Computed values

compound; space group; method; remark; result; measured
C11H4F3NS; P-1; DFT-HSE06; -; "calculated lowest direct bandgap 4.31 eV; calculated Eg (with SOC) 4.21 eV"; -
C2 Hf3 Sb2 Zr1; P3m1, trigonal; DFT-r2SCAN; -; "real dielectric function ε1(633 nm) -4.8; imaginary permittivity ε″ at 633 nm 20"; -
quartz-type boron phosphate; P3_121, trigonal; DFT-r2SCAN; -; "B-site Vzz 0.139 ×10²¹ V/m²; boron electric field gradient (EFG) asymmetry parameter 0.60; B quadrupolar coupling magnitude 0.136 MHz; frequency of the uppermost B NQR line 0.072 MHz; P-site Vzz 1.49 ×10²¹ V/m²; phosphorus electric field gradient (EFG) asymmetry parameter 0.53"; -
Cu1 Na1 O4 Pb1; Imma, orthorhombic; DFT-r2SCAN; -; average electron effective mass 3.70 m0; -
Ni1 O2 Rb3; P4_2/mnm, tetragonal; r2SCAN+rVV10; -; Curie–Weiss θ 0.41 K; -
Ba1 Mg1 Pt1; P4/nmm, tetragonal; DFT-r2SCAN; -; "5p orbital population per Ba atom (occupied states) 6.0; normalized first moment of the occupied Ba 5p projected density of states about EF -14.18 eV; 5d orbital population per Pt atom (occupied states) 9.5; normalized first moment of the occupied Pt 5d projected density of states about EF -3.10 eV"; -
Ag1 Co1 S2; R3m, rhombohedral; DFT-r2SCAN; -; "mh* (ab plane) 3.4 m0; c-axis hole effective mass 1.3 m0"; -
AlB2-type manganese diboride; P6/mmm, hexagonal; DFT-r2SCAN; -; "perceptual lightness L* 74; a* 3; CIELAB b* (+ yellow, − blue) 2; chroma C* 4"; -
In2GeTe4; I-42m; r2SCAN+rVV10; elastically unstable; "C11 32.9 GPa; C12 29.6 GPa; C13 18.6 GPa; C33 25.3 GPa; C44 -15.1 GPa; C66 11.0 GPa"; -
S3 Se1 Sn2; Cm, monoclinic; r2SCAN+rVV10; -; occupied S 3p band center relative to the valence band maximum -2.12 eV; -
Li2 Pa1 Pu1 Se4; P2/m, monoclinic; DFT-r2SCAN; -; "4p orbital population per Se atom (occupied states) 4.6; normalized first moment of the occupied Se 4p projected density of states about EF -3.65 eV"; -
Ba3 Mg1 O9 Pu2; P-3m1, trigonal; r2SCAN+U; -; "convex hull distance ΔE_hull 0.0 meV/atom; calculated density 7.69 g/cc"; -
Al1 Ge1; P-1, triclinic; DFT-r2SCAN; -; "average Bader volume of Al 9.8 Å3; average Bader volume of Ge 32.5 Å3"; -
Bi1 Hg1 Sb1; I4mm, tetragonal; r2SCAN+rVV10; -; resistivity × MFP, worst axis 24.8 ×10⁻¹⁶ Ω m²; -
YMg2Ga4; C2/c; DFT-r2SCAN; -; cell volume per atom 20.0 Å^3/atom; -
Cs3Ta2OCl10; I4/mmm; r2SCAN+rVV10; -; "5p orbital population per Cs atom (occupied states) 6.0; occupied Cs 5p band center relative to the valence band maximum -8.84 eV; 5d orbital population per Ta atom (occupied states) 2.8; occupied Ta 5d band center relative to the valence band maximum -5.51 eV; 2p orbital population per O atom (occupied states) 4.7; occupied O 2p band center relative to the valence band maximum -6.24 eV"; -
Ge1 Se4 Sr2; P2_1, monoclinic; DFT-HSE06; -; "calculated lowest direct bandgap 2.60 eV; calculated Eg (with SOC) 2.53 eV"; Ge1 Se4 Sr2 (Ama2): band gap 2.0 eV (optical)
Fr5 Ir1 O6; C2/m, monoclinic; DFT-r2SCAN; -; "bare plasma frequency ωpl 0.87 eV; rms Fermi velocity ⟨v_F²⟩^(1/2) 1.21 ×10⁵ m/s; product of electrical resistivity ρ and carrier mean free path λ 88.4 ×10⁻¹⁶ Ω m²; lowest plasma frequency ωp 0.39 eV; largest intraband plasma frequency 1.28 eV; ρλ product along the best axis 46.0 ×10⁻¹⁶ Ω m²"; -
ScIr3B; Pm-3m; DFT-r2SCAN; -; "interband ε2 at 3 eV 24; interband ε2 at 5 eV 12"; -
Cd1 Mg1 O7 P2; C2, monoclinic; DFT-r2SCAN; -; calculated lowest direct bandgap 5.02 eV; -
Dy4 S4 Te3; C2/m, monoclinic; r2SCAN+rVV10; -; "effective hole mass along a direction tilted 27° from the c axis 0.45 m0; hole effective mass at 27° from the normal to the bc plane 0.70 m0; hole effective mass along b 1.9 m0"; -
Ni1 O8 Ru1 Sr4; Cmmm, orthorhombic; r2SCAN+U; -; "C44 63.7 GPa; C55 50.1 GPa; C66 63.3 GPa"; -
t-zirconia; -; DFT-r2SCAN; -; "C11 375 GPa; C12 228 GPa; C13 63.4 GPa; C33 299 GPa; C44 26.9 GPa; C66 171 GPa"; -
Ni1 Pd1 Rh6; C2/m, monoclinic; DFT-r2SCAN; -; cell volume per atom 13.6 Å^3/atom; -
gypsum (CaSO4·2H2O); -; r2SCAN+rVV10; -; cell volume per atom 10.0 Å^3/atom; volume 10.22 Å³/atom (150 K, diffraction)
Cl4 In1; C2/m, monoclinic; r2SCAN+rVV10; -; E_f -1.17 eV/atom; -
Fe5Co24; I-43m; DFT-r2SCAN; -; "modulus of elasticity in shear 70.9 GPa; Young's modulus 191 GPa; Poisson's ratio (μ) 0.35; calculated density 8.80 g/cc; hydrostatic bulk modulus 210 GPa; universal elastic anisotropy (AU) 0.37"; -
As2 O8 Sr1 Zn2; P2_1/c, monoclinic; r2SCAN shifted to the HSE06 gap; -; "refractive index in the long-wavelength limit 1.67; optical dielectric constant 2.80; refractive index at 589 nm 1.69; birefringence Δn at long wavelengths 0.009; optical birefringence at 589 nm 0.010; constringence 50"; -
Ti5VIr2; P-4m2; DFT-r2SCAN; -; "average Bader volume of Ti 11.1 Å3; average Bader volume of V 12.9 Å3; average Bader volume of Ir 27.0 Å3"; -
Co1 Fe4 La2 O15 Sr3; R-3m, rhombohedral; r2SCAN+U; -; "C11 313 GPa; C12 110 GPa; C13 101 GPa; C33 313 GPa; C44 93.2 GPa; C14 9.9 GPa"; -
Tl2CuHgCl6; C2/m; r2SCAN+U+rVV10; -; "occupied Hg 5d band center relative to the valence band maximum -5.95 eV; 3p orbital population per Cl atom (occupied states) 5.5; occupied Cl 3p band center relative to the valence band maximum -2.06 eV"; -
As4 Ga2 Mg1 Si1; I-42m, tetragonal; DFT-r2SCAN; -; average electron effective mass 0.13 m0; -